Formula & Symmetry & measured & Method & Result \\
\hline
NaOsO3 & Pnma & a = 5.384, b = 7.58, c = 5.328 Å (synchrotron powder XRD, on the paper's own axes) & LDA & unit-cell parameter a 5.316 Å; lattice parameter b 7.446 Å; unit-cell edge length c 5.238 Å \\
VOCl & Pmmn & a = 3.3, b = 3.78, c = 7.91 Å (diffraction, on the paper's own axes) & PBE+D3 & unit-cell parameter a 3.198 Å; lattice parameter b 3.863 Å; unit-cell edge length c 7.476 Å \\
scheelite-type HfGeO$_4$ & - & a = 4.849 Å (scheelite, X-ray diffraction) & rev-vdW-DF2 & unit-cell parameter a 4.875 Å; unit-cell edge length c 10.539 Å \\
In$_2$Te$_3$ & Imm2 & - & RPBE & unit-cell parameter a 4.548 Å; lattice parameter b 13.802 Å; unit-cell edge length c 6.683 Å \\
Co$_2$TiSi & Fm-3m & a = 5.743 Å & RPBE & unit-cell parameter a 5.793 Å \\
Na$_3$Sn$_2$ClF$_6$ & R-3c & a = 5.741, c = 43.503 Å (296 K, X-ray diffraction) & PBE0 & unit-cell parameter a 5.776 Å; unit-cell edge length c 44.043 Å \\
alpha-Al$_2$O$_3$ & R-3c & a = 4.765, c = 12.982 Å (sapphire) & AM05 & unit-cell parameter a 4.776 Å; unit-cell edge length c 13.027 Å \\
SmBiW$_2$O$_9$ & Pnma & a = 32.38, b = 5.664, c = 3.996 Å (293 K, diffraction, on the paper's own axes) & r2SCAN+rVV10 & unit-cell parameter a 32.282 Å; lattice parameter b 5.644 Å; unit-cell edge length c 3.987 Å \\